crystal	space group	system	theory	remark	highest zone-center phonon frequency [cm-1]	measured
Ni2GeSi	P21/c	-	MACE-MPA-0 (machine-learned potential)	without LO-TO splitting	364	-
B1 sodium hydride	-	-	GGA-PBEsol	without LO-TO splitting	528	highest zone-centre phonon = 500.3 cm⁻¹ (powder, zone-centre TO phonon)
tetragonal zirconium silicon sulfide	P4/nmm	+1.6% biaxial strain in the (110) plane	PW91	without LO-TO splitting	353	unstrained ZrSiS (tetragonal PbFCl-type, P4/nmm): highest zone-centre phonon = 347 cm⁻¹ (single crystal, 300 K, Raman spectroscopy)
cubic gallium mononitride	Fm-3m	on the lattice of AlN	WC	without LO-TO splitting	402	unstrained GaN (F-43m): highest zone-centre phonon = 552 cm⁻¹
monoclinic Mg7HgS6Se2	Cm	-	SevenNet-l3i5+D3(BJ) (machine-learned potential)	without LO-TO splitting	381	-
Hf3SnO8	I-42m	-	SevenNet-l3i5 (machine-learned potential)	without LO-TO splitting	700	-
Li8Te3O	Pm-3m	-	MACE-MPA-0 (machine-learned potential)	without LO-TO splitting	444	-
tetragonal AlGaCo2	P4/mmm	+0.8% biaxial strain in the (100) plane	GGA-PBE	without LO-TO splitting	345	-
tetragonal LuGe2TaO6	P4/mmm	-	SevenNet-l3i5 (machine-learned potential)	without LO-TO splitting	795	-
Ge2PBr	-	atomically thin sheet, +1% biaxial strain in its plane	LDA	without LO-TO splitting	376	-
tetragonal SnPb4Se5	I4/mmm	-	GGA-PBEsol	without LO-TO splitting	142	Pb0.8Sn0.2Se (alloy, Fm-3m): highest zone-centre phonon = 49 cm⁻¹ (film, 300 K, infrared reflectance)
orthorhombic PtTiSi	Pnma	-1.5% biaxial strain in the (001) plane	PET-MAD-S 1.6 (machine-learned potential)	without LO-TO splitting	434	-
hexagonal AlScY2O6	P-6m2	at 9 GPa	GGA-PBEsol	without LO-TO splitting	875	-
tetragonal AlGaP2	P-4m2	+1.5% uniaxial strain along [100]	GGA-PBEsol	without LO-TO splitting	433	-
rock-salt indium mononitride	-	-	LDA	without LO-TO splitting	295	InN (F-43m): highest zone-centre phonon = 457 cm⁻¹ (film, Raman scattering)
trigonal AlGaAsSb	P3m1	+3.6% uniaxial strain along [1-100]	GGA-PBE	without LO-TO splitting	338	-